rutile SnO2 (space group P42/mnm) (+0.75% uniaxial strain along [001]) was studied in rigid-ion Morse (force field) (remark: without LO-TO splitting), where its highest phonon wavenumber at q = 0 (without LO–TO splitting) equals 856 cm-1. As measured, unstrained SnO2 (rutile, P42/mnm) has a highest zone-centre phonon of 779.5 cm⁻¹ (powder, 80 K, Raman spectroscopy).
willemite-II Si<sub>3</sub>N<sub>4</sub> was studied in PBEsol (remark: without LO-TO splitting), where its highest phonon wavenumber at q = 0 (without LO–TO splitting) equals 923 cm-1. Experiment gives Si3N4 (beta, P63/m) a highest zone-centre phonon of 1045 cm⁻¹ (ceramic, 300 K, micro-Raman).
Within PBEsol+D3(BJ), KF (space group Fm-3m) (remark: without LO-TO splitting) is found to have a highest phonon wavenumber at q = 0 (without LO–TO splitting) of 206 cm-1. Measurements on KF (Fm-3m) find a highest zone-centre phonon of 185.8 cm⁻¹.
L12 LaSn<sub>3</sub> (space group Pm-3m, cubic) (+2.25% uniaxial strain along [001], other dimensions held) was studied in PBEsol (remark: without LO-TO splitting), where its highest phonon wavenumber at q = 0 (without LO–TO splitting) equals 143 cm-1.
A sheet of HfSSe (+3.2% uniaxial strain along a shortest lattice vector, other dimensions held) was studied in PBEsol (remark: without LO-TO splitting), where its highest phonon wavenumber at q = 0 (without LO–TO splitting) equals 300 cm-1.
Ga<sub>2</sub>AlP<sub>2</sub>As (space group P3m1, trigonal) was studied in GFN1-xTB (tight binding) (remark: without LO-TO splitting), where its highest phonon wavenumber at q = 0 (without LO–TO splitting) equals 374 cm-1.
PbSnSSe (space group R3m) was studied in PBE (remark: without LO-TO splitting), where its highest phonon wavenumber at q = 0 (without LO–TO splitting) equals 181 cm-1.
Within RPBE, fluorite CdF2 (space group Fm-3m) (remark: without LO-TO splitting) is found to have a highest phonon wavenumber at q = 0 (without LO–TO splitting) of 271 cm-1. In the lab, it shows a highest zone-centre phonon of 315 cm⁻¹ (300 K, Raman scattering).
Within PBEsol, GeSi5 (space group Imm2) (+3% uniaxial strain along [001]) (remark: without LO-TO splitting) is found to have a highest phonon wavenumber at q = 0 (without LO–TO splitting) of 492 cm-1.
YScN2 (space group P4/mmm) (-3% uniaxial strain along [100]) was studied in PBE (remark: without LO-TO splitting), where its highest phonon wavenumber at q = 0 (without LO–TO splitting) equals 510 cm-1.
anatase TiO<sub>2</sub> (-2% uniaxial strain along [001]) was studied in GFN1-xTB (tight binding) (remark: without LO-TO splitting), where its highest phonon wavenumber at q = 0 (without LO–TO splitting) equals 530 cm-1. In experiments on unstrained TiO2 (anatase, I41/amd), the highest zone-centre phonon is 639 cm⁻¹ (powder, Raman).
YbSi (space group Cmcm, orthorhombic) was studied in r2SCAN (remark: without LO-TO splitting), where its highest phonon wavenumber at q = 0 (without LO–TO splitting) equals 392 cm-1.
Ni2GeSi (space group Pmn21) was studied in SevenNet-l3i5 (machine-learned potential) (remark: without LO-TO splitting), where its highest phonon wavenumber at q = 0 (without LO–TO splitting) equals 350 cm-1.
Within PBE, chalcopyrite CuGaTe<sub>2</sub> (space group I-42d, tetragonal) (+0.8% biaxial strain in the (001) plane) (remark: without LO-TO splitting) is found to have a highest phonon wavenumber at q = 0 (without LO–TO splitting) of 192 cm-1.
Within PBEsol, Ge₃SSeTe (space group P3m1) (remark: without LO-TO splitting) is found to have a highest phonon wavenumber at q = 0 (without LO–TO splitting) of 227 cm-1.
Within PBEsol, Li<sub>2</sub>SnN<sub>2</sub> (space group P-3m1, trigonal) (+1.5% uniaxial strain along [0001], other dimensions held) (remark: without LO-TO splitting) is found to have a highest phonon wavenumber at q = 0 (without LO–TO splitting) of 569 cm-1.
Within PET-MAD-S 1.6 (machine-learned potential), TaNb2P3 (space group Cm) (remark: without LO-TO splitting) is found to have a highest phonon wavenumber at q = 0 (without LO–TO splitting) of 377 cm-1.
Within LDA, RuSi<sub>2</sub> (space group Fm-3m, cubic) (on the lattice of CoSi2) (remark: without LO-TO splitting) is found to have a highest phonon wavenumber at q = 0 (without LO–TO splitting) of 405 cm-1.
CdZrO3 (space group R3c) was studied in MACE-MPA-0 (machine-learned potential) (remark: without LO-TO splitting), where its highest phonon wavenumber at q = 0 (without LO–TO splitting) equals 701 cm-1.
Within PET-OMat-S (machine-learned potential), Fe<sub>4</sub>Co<sub>3</sub>Pt (space group P4/mmm, tetragonal) (remark: without LO-TO splitting) is found to have a highest phonon wavenumber at q = 0 (without LO–TO splitting) of 281 cm-1.
ordered Ta<sub>0.5</sub>Nb<sub>0.5</sub>P (space group Imm2, orthorhombic) was studied in PBE (remark: without LO-TO splitting), where its highest phonon wavenumber at q = 0 (without LO–TO splitting) equals 392 cm-1.
Within SevenNet-0 (machine-learned potential), RbAuC2N2 (space group R-3) (remark: without LO-TO splitting) is found to have a highest phonon wavenumber at q = 0 (without LO–TO splitting) of 2147 cm-1.
HfMoN<sub>2</sub> (space group P-3m1, trigonal) was studied in PET-OMat-S (machine-learned potential) (remark: without LO-TO splitting), where its highest phonon wavenumber at q = 0 (without LO–TO splitting) equals 506 cm-1.
Within LDA, CaMgS<sub>2</sub> (space group P4/mmm, tetragonal) (remark: without LO-TO splitting) is found to have a highest phonon wavenumber at q = 0 (without LO–TO splitting) of 330 cm-1.